DFT results

formula  symmetry  method  remark  result  experiment
tetragonal BaMoO4  -  PBE0  of the electrons alone, at long wavelengths  refractive index n 1.79; birefringence 0.00886  -
scheelite-type PbWO4  I41/a  PBE  -  ε_s 30.6  static permittivity 21.4 (ceramic, microwave frequency)
zinc blende ZnS  -  r2SCAN  -  single-crystal elastic constant C33 107 GPa; single-crystal elastic constant C44 50.1 GPa; single-crystal elastic constant C66 50.1 GPa  C44 46.2 GPa (cubic ZnS structure)
ZnS2  Pa-3, No. 205  BEEF-vdW  -  calculated band-gap energy 1.51 eV  band gap 2.7 eV
cubic perovskite CsPbCl3  -  r²SCAN0  -  ΔH_f -1.77 eV per atom  -
CaC2-type LuC2  I4/mmm  MS2  -  cell volume per atom 12.6 Å³ per atom  -
Zr2Ga  I4/mcm, No. 140  r2SCAN  -  cell volume per atom 20.3 Å³ per atom  volume 20.39 Å³/atom (diffraction)
Co2VGa  Fm-3m, No. 225  revPBE  -  magnetization M 0.50 Bohr magnetons per atom  saturation moment per atom 0.49 μB